First-principles data

* Be₃GaMn₂ (R3̄m): DFT-r2SCAN calculated band-gap energy 0.0 eV
* Ag3HgCl6 (P21/c): r²SCAN+rVV10 calculated band-gap energy 0.2 eV
* Mn₄S₃Se (P3m1): DFT-r2SCAN net spin moment 0.0 Bohr magnetons per atom
* RhIrO4 (Cmm2): DFT-r2SCAN enthalpy of formation -1.0 eV/atom
* LiClO₄·H₂O (P1): DFT-HSE06 calculated band-gap energy 8.1 eV
* HO₆RbRu₂ (Cm), j: 0.9, double counting: following, kelvin: 600: PBEsol+DMFT at 600 K with J = 0.9 eV magnetic-ion share of the DMFT DOS at the gap edge where that share is smaller (0 if gapless or if a wide band sets the gap) 53 %
* BrSW (F4̄3m): DFT-HSE06 calculated lowest direct bandgap 1.93 eV
* LuCuSn (F-43m), no spin: DFT-PBE average volume per atom 22 Å3/atom
* B₂HoRu (Pnma): DFT-PBE calculated density 9.65 g/cm3, energy relative to the most stable decomposition products -18 meV/atom, N(EF) 0.69 per eV per atom
* Ac₂MnO₆Tc (Fm3̄m): r²SCAN+U largest atomic magnetic moment 4.06 Bohr magnetons, saturation magnetic polarisation Js 0.17 T, energetic preference for ferromagnetism over the lowest-lying alternative ordering -62 meV per magnetic atom
* KMn2GaO6 (Cmcm): r²SCAN+U calculated lowest direct bandgap 2.64 eV
* BaSrNiMoO6 (F-43m): DFT-r2SCAN net spin moment 0.0 Bohr magnetons per atom
* Ga₂Mg₂O₅ (Cm): DFT-r2SCAN calculated density 4.89 g/cm3, cohesive energy of the solid 5.02 eV/atom
* high-pressure cubic F₂Pd: DFT-r2SCAN calculated lowest direct bandgap 1.43 eV
* MgNiH3 (Pm-3m): DFT-r2SCAN average volume per atom 7 Å3/atom
* MnRh2S4 (Fd-3m): r²SCAN+rVV10 calculated density 5.21 g/cm3, cohesive energy of the solid 4.69 eV/atom
* Cl₂CuNa (I4̄2d): DFT-PBE average volume per atom 25 Å3/atom
* MgCr3S4 (C2/c): DFT-r2SCAN largest atomic magnetic moment 3.36 Bohr magnetons, saturation magnetic polarisation Js 0.00 T, energetic preference for ferromagnetism over the lowest-lying alternative ordering -66.2 meV per magnetic atom
* CaInMnO₄ (Imma): r²SCAN+U+rVV10 net spin moment 0.0 Bohr magnetons per atom
* Ba2NiUO6 (Fm-3m): DFT-HSE06 average volume per atom 14 Å3/atom
* GdIrSn (P6̄2m): r²SCAN+rVV10 enthalpy of formation -0.9 eV/atom
* TlF (Cmcm): r²SCAN+rVV10 average volume per atom 22 Å3/atom; vs measured: TlF (Pma2): volume 20.52 Å³/atom (diffraction)
* BaCrF₄ (I4/mcm): DFT-PBE enthalpy of formation -3.1 eV/atom
* K6Tl2Pb7 (P1): DFT-r2SCAN net spin moment 0.0 Bohr magnetons per atom
* BrNdTe (P4/nmm): DFT-PBE (remark: 4f levels left out) calculated lowest direct bandgap 0.54 eV
* CuLiMn₂N (P4/mmm): DFT-PBE enthalpy of formation -0.2 eV/atom
* B₂Lu₄O₉ (Cm): PBE0 calculated band-gap energy 5.5 eV
* GdBiThO2 (Cmcm): DFT-r2SCAN calculated density 10.14 g/cm3, energy relative to the most stable decomposition products 28 meV/atom, cohesive energy of the solid 6.51 eV/atom
* CdFe₄MgO₈ (F4̄3m): r²SCAN+U largest atomic magnetic moment 4.01 Bohr magnetons, saturation magnetic polarisation Js 0.00 T, energetic preference for ferromagnetism over the lowest-lying alternative ordering -19 meV per magnetic atom
* CsF₆Sb (Fm3̄m): DFT-PBE net spin moment 0.0 Bohr magnetons per atom
* Ni2TeO6 (P42/mnm): DFT-r2SCAN average volume per atom 10 Å3/atom
* CuKSe (P6₃/mmc): vdW-DF3-opt2 calculated density 4.21 g/cm3, energy relative to the most stable decomposition products -3 meV/atom